In the lab, Sn4Au (Ccce) shows a = 6.547, b = 11.757, c = 6.496 Å (X-ray diffraction, on the paper's own axes). In the lab, Sn4Au (Aea2) shows a density of 8.931 g/cm³ (297.8 K, specific gravity of alloy at this composition). At the PBE level, η-Sn4Au (Ccce) shows a lattice constant a of 6.686 Å, a lattice constant b of 11.99 Å, a lattice constant c of 6.572 Å, a density of 8.472 g/cm³, a mean distance to the nearest neighbour of 2.910 Å and a shortest distance between two atoms of 2.910 Å. At the PBE0@PBE level, CsBrF4 (Immm) shows a calculated widest gap near the Fermi level of 5.857 eV and a calculated gap between filled and empty levels of 5.857 eV. Experimentally, WS2 (R3m) has an ionisation energy of 5.74 eV (film, 1 layer). According to PBE+D3(BJ), an ultrathin sheet of 3R-WS2 (R3m) (3L) (remark: doubtful) has an ionization energy of 5.17 eV. According to RPBE, a thin film exposing the (100) face of TaAs (≈9 Å thick, As → Ge substitution at the outermost As sites) has a work function of 4.21 eV. According to LDA, a neutral vacant Mg site (Va_Mg) in Zn2MgAs2P4 (P-42m) (36-atom host supercell) has a density of states within about 0.4 eV of the Fermi level of 0.289 states/eV per atom. According to PET-MAD-S 1.6 (machine-learned potential), Ru2Ti (I41/amd) has a lowest optical phonon at the zone centre (negative if imaginary) of 58.82 cm⁻¹. At the SCAN level, a neutral vacant Hf site (Va_Hf) (site 2 of 2) in ordered Hf0.75Zr0.25O2 (Amm2) (pure-element reservoirs, 24-atom supercell) (remark: doubtful: it includes the strain energy of another functional's geometry) shows a formation energy of 18.85 eV. According to LDA, Si2CSn (I-42d) has a formation energy of 0.32 eV per atom. According to PBE+D3(BJ), I replacing Se (I_Se) in Al2MgS2Se2 (R-3m) (12.5% I-doped, at a (0001) biaxial strain of -2.4% (ordered structure's axes)) has a lattice constant a of 3.694 Å, a lattice constant c of 38.15 Å, a mean distance from the doped site to its 3 nearest neighbours of 2.807 Å and a change in volume per atom of 0.898 %. At the r²SCAN+rVV10 level, ordered Cd0.375Hg0.125Zn0.5Se (R3m) (remark: doubtful: it includes the strain energy of another functional's geometry) shows a formation energy of -0.67 eV per atom. According to LDA, a sheet of Ti2STe2Se (remark: doubtful: the cell and its end members may not have kept one structure) has an energy of mixing from Ti2SSe3 and Ti2STe3 as such sheets of 3.088 meV/atom. At the r²SCAN level, an ultrathin sheet of GaSe shows an ionization energy of 5.81 eV.